Simulation summary

At the HSE06 level, a neutral In vacancy in ScTi2InC (space group P4/mmm) (30-atom cell, from the pure elements) (remark: doubtful: it includes the strain energy of another functional's geometry) shows an energy of formation of 4.12 eV.

According to HSE06, a neutral P-on-Al antisite (site 2 of 2) in Ga3Al4P7 (space group R3) (28-atom cell, from the pure elements) (remark: doubtful: it includes the strain energy of another functional's geometry) has an energy of formation of 3.73 eV.

According to r2SCAN, Cd2ZnHg3S3Se3 (space group Cm) has a hole effective mass (harmonic mean over directions) of 0.124 mₑ and a mixing energy relative to Cd2Hg4S3Se3 and Cd2Zn4S3Se3 in the Cm structure of 12.59 meV per atom.

At the r2SCAN level, Hf substituting for Sc (site 2 of 3) in Sc8C5 (space group C2/m) (1 in 16) shows a density of states N(E) averaged over approximately EF ± 0.4 eV of 0.554 states/eV per atom.

At the evGW@r2SCAN level, Al substituting for Ga (site 3 of 4) in Ga6PAs5 (space group Pmm2) (1 in 12) shows a calculated largest gap near EF of 1.894 eV and a calculated energy gap between occupied and unoccupied states of 1.894 eV.

According to r2SCAN, the Fe_In defect (site 5 of 8) in monoclinic In8PAs7 (space group Cm) (1 in 16) has a unit-cell parameter a of 29.00 angstrom, a lattice constant b of 4.273 angstrom, a c-axis lattice parameter of 7.403 angstrom, a mean dopant-site bond length (CN = 4) of 2.467 angstrom and a change in cell volume per atom of -1.494 %.

According to PBEsol, a film with its surfaces parallel to the (100) planes of Na2Tl3Br5 (about 13 Å thick (on the ordered crystal's own axes), with Ag for the outermost Tl) has an ionization potential of 6.58 eV.

At the LDA level, trigonal RuPt2O6 (space group P-31m) shows a density of states N(E) averaged over approximately EF ± 0.4 eV of 0.511 states/eV per atom, a spin polarization ratio near the Fermi energy of -40.09 % and a maximum spin magnetic moment on a single atom of 0.870 Bohr magnetons.

According to r2SCAN+rVV10, tetragonal Mn2Fe4MgZnN2 (space group I4/mmm) has an enthalpy of formation of -0.17 eV atom⁻¹.

When BeO (P63mc) is measured, the volume is 6.90 Å³/atom (diffraction). According to HSE06, hexagonal beryllium monoxide (BeO) (space group P6_3/m) has a mean atomic volume of 8.1 Å3/atom.

At the WC level, a (110)-oriented surface of cubic NbW2Mo (space group F-43m) (4.5 Å film) (remark: doubtful: it includes the strain energy of another functional's geometry) shows a specific surface energy of 3.23 J/m².

At the r2SCAN level, orthorhombic TaTi2Fe3As3 (space group Amm2) shows a density of states N(E) averaged over approximately EF ± 0.4 eV of 0.752 states/eV per atom and a mixing energy relative to TiFeAs and TaFeAs in the P-62m structure of 18.09 meV per atom.

According to r2SCAN, Hf2Ta3Ge4 (space group P21/c) has a unit-cell parameter a of 6.950 angstrom, a lattice constant b of 6.939 angstrom and a c-axis lattice parameter of 6.821 angstrom.

According to PBEsol, the neutral V_Mg defect in tetragonal MgLaSi2 (space group I4_1/amd) (32-atom cell) has a density of states N(E) averaged over approximately EF ± 0.4 eV of 0.320 states/eV per atom.

At the mBEEF level, CsKOs2F12 (space group R-3m) shows a magnetic moment of 0.38 Bohr magnetons per atom.

At the LDA level, a neutral K vacancy (6-fold site) in K3TcC4N4O2 (space group P-1) (28-atom cell) shows a net spin magnetic moment per cell of 1 Bohr magnetons and a maximum spin magnetic moment on a single atom of 0.377 Bohr magnetons.